Calculated properties

[PBE0@PBE] YGaP2 [P3m1]: computed minimum direct energy gap = 2.424 eV
[PBEsol] α-lanthanum metaborate, (001) plane strained biaxially by +2.4%: computed minimum direct energy gap = 4.846 eV
[HSE06@PBE] Ga₃P₂As [Imm2, No. 44], +2.4% uniaxial deformation along [001]: computed minimum direct energy gap = 1.685 eV
[HSE06@PBE] SnSi₂Ge₃ [C222, No. 21], +2% biaxial strain in (001), no Poisson relaxation: computed minimum direct energy gap = 0.698 eV
[HSE06@PBE] CsAgO [I4/mmm, No. 139], initial structure: I4/m: computed minimum direct energy gap = 2.954 eV
[GW (G₀W₀@PBE)] TlPbI3 [Pm-3m]: computed minimum direct energy gap = 2.113 eV [measured: TlPbI3 (Cmcm): band gap 2.3 eV]
[PBEsol] LuScSi₂O₇ [C2, No. 5], (010) plane strained biaxially by +1.6%: computed minimum direct energy gap = 4.843 eV
[HSE06@PBE] ordered Sn₀.₂₅Si₀.₇₅O₂ [P3, No. 143], (0001) plane strained biaxially by -3%: computed minimum direct energy gap = 5.402 eV
[PBEsol] ordered Al₀.₈Ga₀.₂P₀.₈Sb₀.₂ [Cm, No. 8], (001) plane strained biaxially by -1.5%: computed minimum direct energy gap = 0.526 eV
[r²SCAN0] ordered Hf₀.₂₅Ti₀.₇₅O₂ [Cmmm, No. 65], in the GeTi₃O₈ lattice: computed minimum direct energy gap = 4.921 eV
[PBE] yttrium thiophosphate (YPS₄) [I-4, No. 82]: computed minimum direct energy gap = 1.959 eV
[GW (G₀W₀@PBE)] ordered In₀.₅Ga₀.₅N [P3m1, No. 156], +1.2% [0001]/[1-100] shear strain: computed minimum direct energy gap = 0.950 eV [measured: In0.5Ga0.5N (alloy, wurtzite, P63mc): band gap 1.75 eV (film, 295 K, optical absorption)]
[LDA] ordered Sc₀.₅Ga₀.₅N [P3m1, No. 156], in the InGaN₂ lattice: computed minimum direct energy gap = 2.288 eV
[GW (G₀W₀@PBE)] ordered CdSe₀.₅Te₀.₅ [R3m, No. 160], (0001) plane strained biaxially by +3%: computed minimum direct energy gap = 0.802 eV
[PBE0@PBE] BiSbS₃ [R3m, No. 160]: computed minimum direct energy gap = 1.315 eV
[HSE06@PBE] GaAl₅PAs₅ [Cm, No. 8]: computed minimum direct energy gap = 2.385 eV